{"compound": "Zr2SSe2Te", "space_group": "Pm", "method": "HSE06+D3(BJ)", "remark": "doubtful: the gap is so narrow that the bands may be crossed or inverted", "theoretical smallest valence-to-conduction band gap at the same k-point [eV]": 0.458}
{"compound": "Mg3ZnS3Se", "space_group": "R3m", "system": "+1.5% biaxial strain parallel to (11-20)", "method": "sX-LDA", "theoretical smallest valence-to-conduction band gap at the same k-point [eV]": 2.647}
{"compound": "ordered Ga0.75Al0.25As", "space_group": "Cm", "method": "HSE06", "theoretical smallest valence-to-conduction band gap at the same k-point [eV]": 1.131, "measured": "Ga0.75Al0.25As (alloy, F-43m): band gap = 1.81 eV (film, 300 K, direct, reflectivity)"}
{"compound": "Al2GaB2As5", "space_group": "R3m", "method": "HSE06", "theoretical smallest valence-to-conduction band gap at the same k-point [eV]": 1.001}
{"compound": "In2Pb2O5", "space_group": "P4/mmm", "system": "using the Ba2In2O5 cell parameters", "method": "DD-PBE0+SOC", "theoretical smallest valence-to-conduction band gap at the same k-point [eV]": 1.647}
{"compound": "ordered LiSe0.75S0.25", "space_group": "P3m1", "system": "+3.6% [0001]/[11-20] shear strain", "method": "HSE06", "theoretical smallest valence-to-conduction band gap at the same k-point [eV]": 1.365, "strain energy Es [meV per atom]": 0.440, "shear stress component [GPa]": 0.251}
{"compound": "Pb2O3", "space_group": "P21/c", "method": "HSE06", "theoretical smallest valence-to-conduction band gap at the same k-point [eV]": 2.172}
{"compound": "β-HgCu2I4", "system": "uniaxially strained by +3% along [001]", "method": "HSE06", "theoretical smallest valence-to-conduction band gap at the same k-point [eV]": 1.878, "strain energy Es [meV per atom]": 1.480, "tension-positive uniaxial stress [GPa]": 0.469, "measured": "HgCu2I4 (I-42m): band gap = 1.96 eV (film, optical measurement)"}
{"compound": "InB3N4", "space_group": "Cm", "system": "-0.5% biaxial strain in the (001) plane", "method": "revTPSS", "theoretical smallest valence-to-conduction band gap at the same k-point [eV]": 0.534}
{"compound": "moganite (SiO2)", "space_group": "C2/c", "system": "+1.5% (010) biaxial strain, out-of-plane dimension fixed", "method": "PBEsol+D3", "theoretical smallest valence-to-conduction band gap at the same k-point [eV]": 5.958, "measured": "unstrained SiO2 (P42/mnm): optical gap = 8.75 eV (single crystal, 290 K, optical absorption threshold)"}
{"compound": "Sn2PtFeNb2", "space_group": "I-42d", "system": "+3% (100) biaxial strain, out-of-plane dimension fixed", "method": "r²SCAN", "theoretical smallest valence-to-conduction band gap at the same k-point [eV]": 0.814}
{"compound": "La2Si2O7", "space_group": "C2/m", "system": "on the lattice of La2Ti2O7", "method": "HSE06", "theoretical smallest valence-to-conduction band gap at the same k-point [eV]": 6.035}